First-principles data

formula & symmetry & system & functional & remark & calculated band-gap energy [eV] & measured \\
\hline
Cs2AgYCl6 & Fm-3m & - & GLLB-SC & - & 6.5 & - \\
rutile SnO2 & P42/mnm & at 8 GPa & PBE+D3(BJ) & doubtful & 1.2 & SnO2 (P42/mnm) at ambient pressure: band gap 3.6 eV (300 K, optical) \\
AuInSTe & R3m & at 3 GPa & DFT-PBE & - & 0.0 & - \\
Bi2BrICl4 & - & sheet, +0.5% biaxial strain in its plane & HSE06@PBE & - & 3.9 & - \\
ZnIn$_2$S$_4$ & Aem2 & - & HSE06@PBE & - & 2.5 & ZnIn2S4 (phase not stated): band gap 2.3 eV \\
IrRh$_2$Al & P4/mmm & on the lattice of IrCo2Al & SCAN & - & 0.0 & - \\
rhombohedral RbGeI3 & R3m & - & HSE06@PBE & - & 1.2 & - \\
ordered GaP$_{0.875}$As$_{0.125}$ & Cm & - & HSE06@PBE & - & 1.3 & - \\